Within HSE06, SrS2 [Immm] is found to have a computed bandgap energy of 1.7 eV. When SrS2 (C2/c) is measured, the band gap is 2.47 eV (nanostructure, diffuse reflectance).